Simulation summary

[LDA] HfMoN2 (P-6m2), +0.8% uniaxial strain along [1-100]: density of states within about 0.2 eV of the Fermi level = 0.431 states/eV per atom
[PBEsol] tetragonal NiPtFeMn (P4mm, no. 99), -2.4% biaxial strain parallel to (110): lattice constant a = 2.689 Å, lattice constant c = 6.818 Å, density = 12.29 g/cm³, mean distance to the nearest neighbour = 2.465 Å, shortest distance from Ni to its first shell of neighbours = 2.413 Å, longest distance from Ni to its first shell of neighbours = 2.689 Å
[PBEsol] layered perovskite Nb2Sr2O7 (Cmc21, no. 36): energy of formation = -3.06 eV per atom
[SevenNet-0 (machine-learned potential)] rhombohedral InCdGaO4 (R3m, no. 160): energy of formation = -1.53 eV per atom
[PBEsol] rhombohedral Al2LuLaO6 (R32, no. 155): computed band gap = 4.92 eV
[MACE-MPA-0 (machine-learned potential)] hexagonal IrLi8O6 (P63cm, no. 185): bulk modulus = 65 GPa
[PBEsol] anti-CdI2-type Ta2C, -2% biaxial strain parallel to (0001): strain normal to the (0001) plane = 1.214 %
[GFN1-xTB (tight binding)] ordered MoS1.5Se0.5, atomically thin sheet: computed band gap = 1.26 eV
[PBE] 2H-Ge: density = 5.036 g/cm³, mean distance to the nearest neighbour = 2.493 Å, lattice constant a = 4.065 Å, lattice constant c = 6.694 Å, mean distance from the Ge site to its 4 nearest neighbours = 2.496 Å [lab value: Ge (P63/mmc): a = 3.986, c = 6.577 Å (nanostructure, synchrotron X-ray diffraction); Ge (diamond cubic, Fd-3m): density 5.36 g/cm³]
[PBEsol] rhombohedral Ga4InP3As2 (R3m, no. 160), -1% biaxial strain parallel to (10-10): mean electron mass = 0.14 electron masses
[RPBE] rhombohedral Cd2NF (R-3m, no. 166): density of states within about 0.2 eV of the Fermi level = 0.126 states/eV per atom
[r2SCAN0] hexagonal AlGaSc2O6 (P-6m2, no. 187): computed band gap = 6.19 eV